{"compound": "rhombohedral double perovskite Ba2BiTaO6", "system": "(10-10) biaxial strain, ε = +2.4%", "method": "PET-OMAD-S+D3(BJ) (machine-learned potential)", "remark": "doubtful: the cells may differ in a second way, such as a distortion that only some of them made, so their differences needn't come from the stated change", "V/N [Å3/atom]": 15.5}
{"compound": "Zr2SnPtSe8", "system": "atomically thin sheet, same cell size and shape as Zr2SnPtS8", "method": "DFT (PBE)", "calculated min. direct gap [eV]": 0.247}
{"compound": "Cs5RbBr6", "space_group": "No. 10", "system": "under uniaxial strain of -0.8% in the [100] direction", "method": "DFT (PBE)", "remark": "doubtful", "hole effective mass (harmonic mean over directions) [m_e]": 1.418}
{"compound": "W3MoS4Se4", "space_group": "No. 8", "system": "(100) biaxial strain, ε = -1.6%", "method": "SevenNet-l3i5+D3(BJ) (machine-learned potential)", "V/N [Å3/atom]": 18.1}
{"compound": "WMo3O8", "space_group": "P-6m2", "method": "r²SCAN+rVV10", "hole effective mass (harmonic mean over directions) [m_e]": 0.581}
{"compound": "cubic perovskite barium titanate", "system": "(111) biaxial strain, ε = +1%", "method": "GW (G0W0 from PBEsol)", "calculated band gap E_g [eV]": 3.00, "measured": "unstrained BaTiO3 (Pm-3m): band gap 3.41 eV (thermal gap from high-temperature equilibrium conductivity (above 600 C), conductivity minimum vs PO2)"}
{"compound": "Au3Ag3Sn2", "space_group": "No. 38", "system": "(001) biaxial strain, ε = -2.4%", "method": "DFT (PBE)", "average in-plane stress (tensile positive) [GPa]": -1.726}
{"compound": "In2GaAlSb4", "space_group": "No. 160", "method": "DFT (PBEsol)", "V/N [Å3/atom]": 31.8}
{"compound": "6H-silicon carbide", "space_group": "No. 186", "method": "Vashishta (force field)", "V/N [Å3/atom]": 10.3, "measured": "volume 10.36 Å³/atom (6-layer polytype, diffraction)"}
{"compound": "TiTaAg2", "space_group": "No. 123", "method": "DFT (PBE)", "formation energy per atom [eV per atom]": 0.21}
{"compound": "Ba2H3NO6", "space_group": "P-62m", "system": "+2% uniaxial strain along [0001]", "method": "PBE+D4", "remark": "doubtful", "hole effective mass (harmonic mean over directions) [m_e]": 1.680}
{"compound": "Sn2Ge5Si", "space_group": "No. 156", "method": "r2SCAN meta-GGA", "a-axis lattice constant [Å]": 4.136, "lattice parameter c [Å]": 13.71, "density [g/cm^3]": 5.141, "mean distance to the closest neighbouring atom [Å]": 2.507}